- Li6PO5Br (F-43m): HSE06 lattice parameter a 8.275 angstrom, ρ_calc 2.726 g/cm^3, average nearest-neighbor distance 1.855 angstrom; vs measured: a = 8.297 Å (X-ray diffraction)
- ScTaO₂ (R3m, #160): PBEsol DOS near EF (about ±0.2 eV) 0.316 states/eV per atom, Fermi velocity averaged over the Fermi surface 3.310 10⁵ m/s, direction-averaged Drude plasma frequency 2.830 eV, in-plane Drude plasma frequency 3.272 eV, c-axis Drude plasma frequency 1.619 eV, product of resistivity and electron mean free path, averaged over directions 22.32 10⁻¹⁶ Ω m²
- ordered W₁.₅Mo₁.₅Al (R32, #155): LDA DOS near EF (about ±0.2 eV) 0.431 states/eV per atom
- K₂Na₂SiO₄ (C2/m, #12): PBEsol calculated E_gap 0.6 eV
- CaF2 (Pnma): PBEsol B0 80 GPa; vs measured: bulk modulus = 74.5 GPa (PbCl2 type)
- Ti₃SnO₈ (P-43m, #215): HSE06 calculated minimum direct energy gap 4.073 eV
- La₂ZnO₂ (I4/mmm, #139): r2SCAN+SOC DOS near EF (about ±0.2 eV) 0.502 states/eV per atom
- SrWO₄ (strontium tungstate) (I4₁/a, #88), on the lattice of BaWO4: PBEsol calculated E_gap 4.5 eV
- AgCd2BO4 (I-42m): PBEsol calculated E_gap 0.0 eV
- D03 Fe₃Ga, at 4 GPa: PET-OMat-S (machine-learned potential) V/N 11 A^3/atom; vs measured: Fe3Ga (Pm-3m) at ambient pressure: volume = 12.67 Å³/atom (diffraction)
- ScCo₂Zr (Fm-3m, #225): HSE06 formation energy -0.5 eV/atom
- gamma-tungsten trioxide, -3% uniaxial strain along [100], other dimensions held: r2SCAN+rVV10 strain-induced change in total energy 2.953 meV per atom, uniaxial stress (tension positive) -5.928 GPa
- Pd₃PtAg₂S₆ (P-3m1, #164), at 16 GPa: PBEsol (remark: without LO-TO splitting) highest phonon wavenumber at q = 0 (without LO–TO splitting) 385 cm^-1
- ordered ZrAuGa₀.₅Al₀.₅ (P-6m2, #187): PBEsol formation energy -0.6 eV/atom
- Ag₂PbBr₄ (C2/m, #12), +1.5% biaxial strain in the (010) plane, other dimensions held: GFN1-xTB (tight binding) (remark: doubtful: it relaxed to a cell whose proportions differ from the given one's by over 8%) lowest optical phonon frequency at Γ (imaginary shown as negative) 32.57 cm^-1
- PdCuNiSn2 (P3m1): WC calculated E_gap 0.0 eV
- Y₃InN (Pm-3m, #221), +1.5% biaxial strain in the (001) plane: PBEsol ρ(300 K) 24 μΩ cm
- CsNa₂SbSe₄ (I-42m, #121): DD-r2SCANH calculated E_gap 3.5 eV
- NaNiO₂ (sodium nickel oxide) (P2₁/c, #14), +1.5% shear strain between [100] and [010]: HSE12s maximum spin magnetic moment on a single atom 0.989 Bohr magnetons, strain-induced change in total energy 0.447 meV per atom, shear stress τ 1.010 GPa; vs measured: unstrained NaNiO2 (monoclinic Jahn-Teller distorted layered structure, C2/m): ordered moment = 1 μB (powder, for Ni, neutron diffraction)
- CaLiP (P6₃/mmc, #194): evGW@r2SCAN calculated minimum direct energy gap 3.524 eV
- Ta2Ti4CN2 (C2): PBEsol calculated E_gap 0.0 eV
- CuBS₂ (P2₁, #4): PBEsol B0 73 GPa
- LaZrNbO6 (P312): r2SCAN lowest optical phonon frequency at Γ (imaginary shown as negative) 61.24 cm^-1, mean clamped-ion dielectric constant 4.380, direction-averaged n(0) 2.093, birefringence (ne − no) -0.197
- millerite (nickel(II) sulfide): PBEsol formation energy -0.5 eV/atom; vs measured: formation enthalpy = -82 kJ/mol (millerite, 298.15 K)